First-principles data

The (11-20) face of Mg3STe2 [P-3m1] (6.0 Å thick film) was studied in HSE06, where its calculated band gap E_g equals 0.68 eV.
Experimentally, ZnO (F-43m) has a band gap of 3.27 eV (zinc blende). B3 ZnO was studied in GW (G₀W₀@PBEsol), where its calculated band gap E_g equals 1.59 eV.
Experimentally, bulk CuI (F-43m) has a band gap of 2.95 eV. An ultrathin sheet of anti-litharge CuI (N = 3 layers) was studied in PBE+D3(BJ), where its calculated band gap E_g equals 1.69 eV.
Within HSE06@PBE, SnHf2GeO8 [I-4m2] is found to have a calculated band gap E_g of 4.79 eV.
The (110) face of fluorite-type SrF2 (10.0 Å thick film) was studied in PBE (remark: doubtful), where its calculated band gap E_g equals 5.99 eV.
The (100) face of Hg3SeTe2 [I-4m2] (4.5 Å thick film) was studied in PBEsol, where its calculated band gap E_g equals 0.96 eV.
Within r2SCAN+SOC, Al2CuAg [P-6m2] is found to have a calculated band gap E_g of 0.00 eV.
In experiments on bulk In2O3 (corundum (α), R-3c), the optical gap is 3.7 eV. The (10-11) face of corundum-type In2O3 (4.6 Å thick film) was studied in RPBE, where its calculated band gap E_g equals 1.02 eV.
Within PBE, Al5Ga3As8 [Cm] is found to have a calculated band gap E_g of 0.88 eV.
In experiments on Ga0.5In0.5As (alloy, F-43m), the band gap is 0.72 eV (polycrystal, 300 K, direct, n = 5e16 to 2.5e18 cm-3, photoconductivity). Within HSE03, the (11-20) surface of InGaAs2 [P3m1] (6.3 Å film) is found to have a calculated band gap E_g of 1.32 eV.
In experiments on Si0.5Ge0.5 (alloy, amorphous), the optical gap is 1.45 eV (film, hydrogenated a-Si,Ge:H, about 50 at.% Ge, glow discharge, Tauc plot). The (11-20) face of SiGe [R-3m] (H-terminated 7.9 Å slab) was studied in HSE06@PBE, where its calculated band gap E_g equals 1.82 eV.
Within LDA, L12 NiPt3 (remark: not the ground state) is found to have a calculated band gap E_g of 0.00 eV.